HfS₂ (hafnium disulphide), S_Hf[0] in a sheet, periodic cell with 36 atoms; LDA (remark: doubtful); CBM depth below vacuum: 5.22 eV
HgMgSeTe [No. 160], Tl_Hg, doped with 14.3% thallium; GGA-PBEsol; unit-cell edge length a: 4.437 angstrom; c lattice constant: 21.72 angstrom; mean dopant–neighbour distance over the 4 closest atoms: 2.922 angstrom; relative change in mean atomic volume: 1.456 %
YScO₃ (yttrium orthoscandate) [No. 11]; r²SCAN; atomic volume: 12.9 Å³ per atom
CGe₇(112̄0) surface [No. 156], 9.5 Å thick layer; GGA-PBEsol; γ_surf: 0.53 J m⁻²
Al₄As₅Ga(112̄0) surface [No. 160], 8.1 Å thick layer; GGA-PBE; average nearest-neighbor distance ⟨dNN⟩: 2.460 angstrom; distance between the top and bottom atomic planes of the slab: 6.613 angstrom; smallest interatomic separation: 2.446 angstrom
SSeW [No. 164], sheet, 3-layer slab; HSE06@PBE (remark: doubtful); valence band maximum below the vacuum level: 5.44 eV
MgS₃Zn₂(010) surface [No. 8], 11.5 Å thick layer; optB88-vdW; computed minimum vertical band gap: 2.624 eV
GeN₈Sn₅ [No. 6]; GGA-PBEsol; density: 5.907 g/cm³; average nearest-neighbor distance ⟨dNN⟩: 1.979 angstrom; unit-cell edge length a: 8.564 angstrom; b: 3.371 angstrom; c lattice constant: 8.682 angstrom; β (conventional cell): 119.2 °
AuGe₂PtZn₂ [No. 160], Ga_Ge (next to 1 Au, 3 Pt and 6 Zn), sublattice concentration 1/8; PET-OMat-S (machine-learned potential); substitution energy: -0.29 eV
Br₃Cl₃Ti₂ [No. 6]; PBE+D3(BJ); density: 3.605 g/cm³; average nearest-neighbor distance ⟨dNN⟩: 2.460 angstrom; unit-cell edge length a: 6.248 angstrom; b: 5.769 angstrom; c lattice constant: 6.413 angstrom; β (conventional cell): 118.3 °
Hf₄LuYZr₂ [No. 25]; LAK; mean density of states in a window of roughly ±0.4 eV centred on EF: 0.791 states/eV per atom
beta-GaSe [P63/mmc], sheet, 4 layers; PBE+D3(BJ); valence band maximum below the vacuum level: 5.22 eV; vs experiment: GaSe (P-6m2): ionisation energy = 5.4 eV (ultraviolet photoemission in ultrahigh vacuum)
CGe₃Si₄ [No. 38], Geᵢ[0], 32-atom simulation cell, with respect to the elemental phases; MACE-MPA-0 (machine-learned potential); formation energy: 1.09 eV
MoSe₄Ta [No. 187]; rev-vdW-DF2; unit-cell edge length a: 3.377 angstrom; c lattice constant: 12.93 angstrom
AgGa₃Li₄Mg₈ [No. 221]; PET-MAD-S 1.6 (machine-learned potential); atomic volume: 18.0 Å³ per atom
Cs2NbSbW2O12 [C2/m]; r²SCAN; atomic volume: 15.4 Å³ per atom